First-principles data

| Compound | Symmetry | experimental value | Theory | Incompressibility [GPa] |
|---|---|---|---|---|
| rock-salt InN | #225 | bulk modulus = 170 GPa (rocksalt) | DFT-LDA | 189 |
| rhombohedral ZnMgS2 | #160 | - | MACE-MPA-0 (machine-learned potential) | 63 |
| monoclinic TiWSi4 | #12 | - | PET-MAD-S 1.6 (machine-learned potential) | 157 |
| ZrCoSi2 | Pmn21 | - | PET-OMat-S (machine-learned potential) | 157 |
| tetragonal ZrHfGe2O8 | #82 | - | MACE-MPA-0 (machine-learned potential) | 210 |
| tetragonal SrBaGe2O6 | #123 | - | MACE-MPA-0 (machine-learned potential) | 158 |
| cubic Hf | #225 | Hf (hcp (alpha), P63/mmc): bulk modulus = 112.9 GPa (high-pressure XRD) | DFT (r2SCAN) | 104 |
| monoclinic MoTiN2 | #12 | - | PET-MAD-S 1.6 (machine-learned potential) | 266 |
| calcite-type ScBO3 | - | bulk modulus = 166 GPa (synchrotron powder XRD in a diamond anvil cell at room temperature) | DFT (PBE) | 160 |
| orthorhombic Ni6Pd3Fe2Mn | #25 | - | MACE-MPA-0 (machine-learned potential) | 178 |
| rhombohedral Hg2SSe | #166 | - | DFT (PBE) | 61 |
| monoclinic Ga2InAl5N2As6 | #6 | - | PET-MAD-S 1.6 (machine-learned potential) | 81 |
| zinc-blende GaP | #216 | bulk modulus = 88 GPa (293 K) | GFN1-xTB (tight binding) | 69 |
| cubic Mg4N | #221 | - | SevenNet-l3i5 (machine-learned potential) | 67 |
| monoclinic Ga3In3P4Sb2 | #8 | - | PET-MAD-S 1.6+D3(BJ) (machine-learned potential) | 63 |
| rhombohedral MoWTiC2 | #160 | - | PET-OMat-S (machine-learned potential) | 232 |